Compound, Symmetry, System, Method, Remark, Result, observed
ordered Si0.5Ge0.5C, P3m1, -, MS0, -, electron effective mass 0.39 electron masses, -
Ti, R-3m, +1.6% axial strain in the [1-100] direction, PBEsol, -, volume 16.7 Å³ per atom, unstrained Ti (P63/mmc): volume = 17.66 Å³/atom (diffraction)
PbGe3, P-4m2, same cell size and shape as SnGe3, PBEsol, -, lowest optical phonon at the zone centre (negative if imaginary) 37.89 cm⁻¹, -
SrCuO2, Cmcm, -2% uniaxial strain along [010], PBEsol, doubtful, volume 13.1 Å³ per atom, -
Mg2Pd5Ag3Au2, Cm, pressure: 7.5 GPa, PET-OMat-S (machine-learned potential), -, volume 15.6 Å³ per atom, -
C10H9N3, P-1, -, optB88-vdW, -, electron effective mass 5.21 electron masses, -
TiCo5Pt4, P4/mmm, -, PBEsol, -, density 14.41 g/cm³; mean distance to the nearest neighbour 2.560 Å; lattice constant a 3.092 Å; lattice constant c 13.53 Å; mean distance from the Pt site to its 14 nearest neighbours 2.745 Å, -
ordered CuInS1.5Te0.5, C2, pressure: 2 GPa, r2SCAN, -, volume 22.6 Å³ per atom, -